Computed values

PBE+D3(BJ) gives beta-magnesium dichloride (space group P-3m1, no. 164) (remark: without LO-TO splitting) a highest Γ-point phonon frequency of 347 1/cm.

DFT (PBEsol) gives lanthanum platinum antimonide (LaPtSb) (space group F-43m, no. 216) (remark: without LO-TO splitting) a highest Γ-point phonon frequency of 155 1/cm.

DFT-LDA predicts that cadmium zinc oxide (CdZn3O4) (space group P3m1, no. 156) (+4.5% uniaxial strain along [0001]) (remark: without LO-TO splitting) has a highest Γ-point phonon frequency of 591 1/cm.

Measurements on GaSe0.5S0.5 (alloy, layered hexagonal, P63/mmc) find a highest zone-centre phonon of 340 cm⁻¹ (Raman spectroscopy). PBE+D3(BJ) predicts that Ga2SeS (space group P-6m2, no. 187) (remark: without LO-TO splitting) has a highest Γ-point phonon frequency of 341 1/cm.

rVV10 gives rhenium silver chloride (ReAg2Cl6) (space group R-3, no. 148) (remark: not the ground state; without LO-TO splitting) a highest Γ-point phonon frequency of 328 1/cm.

PBE+D3 gives PbGeC2 (space group P-4m2, no. 115) (+1% uniaxial strain along [110]) (remark: without LO-TO splitting) a highest Γ-point phonon frequency of 614 1/cm.

SevenNet-0 (machine-learned potential) gives lithium scandium zinc germanide (LiScZn4Ge4) (space group P4mm, no. 99) (remark: without LO-TO splitting) a highest Γ-point phonon frequency of 284 1/cm.

DFT (PBEsol) predicts that CsNC (space group Amm2) (on the lattice of CsNO) (remark: without LO-TO splitting) has a highest Γ-point phonon frequency of 2096 1/cm.

DFT (PBEsol) predicts that In2GaN2As (space group Imm2, no. 44) (remark: without LO-TO splitting) has a highest Γ-point phonon frequency of 560 1/cm.

Experimentally, YTaO4 (M fergusonite (monoclinic)) has a highest zone-centre phonon of 825 cm⁻¹ (Raman-active modes only, Raman spectroscopy). DFT (PBE) predicts that YTaO4 (space group P-4m2) (remark: without LO-TO splitting) has a highest Γ-point phonon frequency of 641 1/cm.

DFT (PBE) predicts that CuPt-ordered In2PAs (remark: without LO-TO splitting) has a highest Γ-point phonon frequency of 291 1/cm.

PET-OMat-S (machine-learned potential) predicts that Sb2FeNiS2 (space group Pm, no. 6) (remark: without LO-TO splitting) has a highest Γ-point phonon frequency of 305 1/cm.

Experimentally, unstrained NbC (Fm-3m) has a zone-centre TO phonon of 17 THz (zone-centre optical mode, TO and LO not distinguished). DFT (PBE) gives niobium monocarbide (space group P-6m2, no. 187) (on the lattice of WC) (remark: without LO-TO splitting) a highest Γ-point phonon frequency of 619 1/cm.

GFN1-xTB (tight binding) predicts that titanium(IV) sulfide (space group P-3m1, no. 164) (+2.4% biaxial strain in the (0001) plane, other dimensions held) (remark: doubtful: it relaxed to a cell whose proportions differ from the given one's by over 8%; without LO-TO splitting) has a highest Γ-point phonon frequency of 300 1/cm.

MACE-MPA-0 (machine-learned potential) gives titanium mononitride (on the lattice of ZrN) (remark: without LO-TO splitting) a highest Γ-point phonon frequency of 178 1/cm.

SevenNet-0 (machine-learned potential) predicts that α-sodium metaaluminate (remark: without LO-TO splitting) has a highest Γ-point phonon frequency of 658 1/cm.

PET-MAD-S 1.6 (machine-learned potential) gives ScPb2SbS6 (space group Fm-3m, no. 225) (remark: without LO-TO splitting) a highest Γ-point phonon frequency of 423 1/cm.

When unstrained AlP (F-43m) is measured, the zone-centre TO phonon is 54.6 meV (300 K). DFT (PBEsol) predicts that B3 aluminium phosphide (-1.5% uniaxial strain along [110]) (remark: without LO-TO splitting) has a highest Γ-point phonon frequency of 442 1/cm.

PET-OMat-S (machine-learned potential) gives Co3Pt3Ni2 intermetallic (space group Pmm2, no. 25) (remark: without LO-TO splitting) a highest Γ-point phonon frequency of 230 1/cm.

DFT (PBEsol) gives Co2NiSi6 (space group P-3m1) (remark: without LO-TO splitting) a highest Γ-point phonon frequency of 412 1/cm.

PET-OMat-S (machine-learned potential) gives titanium tantalum ruthenium germanide (Ti2TaRu3Ge3) (space group Amm2, no. 38) (remark: without LO-TO splitting) a highest Γ-point phonon frequency of 308 1/cm.

GFN1-xTB (tight binding) predicts that Ge3Si (space group R-3m, no. 166) (remark: without LO-TO splitting) has a highest Γ-point phonon frequency of 379 1/cm.

SevenNet-0 (machine-learned potential) gives La2PdSiO6 (space group P4/mmm) (remark: without LO-TO splitting) a highest Γ-point phonon frequency of 919 1/cm.

In the lab, unstrained GaP (F-43m) shows a highest zone-centre phonon of 366 cm⁻¹ (300 K, infrared reflectivity). PET-MAD-S 1.6 (machine-learned potential) gives gallium(III) phosphide (+1.5% shear strain between [110] and [001]) (remark: without LO-TO splitting) a highest Γ-point phonon frequency of 353 1/cm.

SevenNet-0 (machine-learned potential) gives Sc3InBN5 (space group R3m, no. 160) (remark: without LO-TO splitting) a highest Γ-point phonon frequency of 695 1/cm.

MACE-MPA-0 (machine-learned potential) predicts that Ni2AuSn intermetallic (space group F-43m, no. 216) (remark: without LO-TO splitting) has a highest Γ-point phonon frequency of 161 1/cm.

PET-MAD-S 1.6 (machine-learned potential) gives WGeSi (space group I4mm, no. 107) (remark: without LO-TO splitting) a highest Γ-point phonon frequency of 361 1/cm.

Experiment gives unstrained GaAs (F-43m) a highest zone-centre phonon of 267.5 cm⁻¹ (zone-centre TO phonon). GFN1-xTB (tight binding) gives zinc-blende GaAs (space group F-43m) (+6.75% shear strain between [110] and [001]) (remark: without LO-TO splitting) a highest Γ-point phonon frequency of 226 1/cm.

PET-MAD-S 1.6 (machine-learned potential) predicts that HfSe2 (space group P21/c) (remark: without LO-TO splitting) has a highest Γ-point phonon frequency of 250 1/cm.

DFT (PBE) predicts that Mg5S2Se3 (space group I-4m2, no. 119) (remark: without LO-TO splitting) has a highest Γ-point phonon frequency of 370 1/cm.

DFT (PBEsol) predicts that β-magnesium arsenide (space group P-3m1, no. 164) (remark: without LO-TO splitting) has a highest Γ-point phonon frequency of 284 1/cm.

revPBE gives Li4NBr (space group P-43m, no. 215) (remark: without LO-TO splitting) a highest Γ-point phonon frequency of 697 1/cm.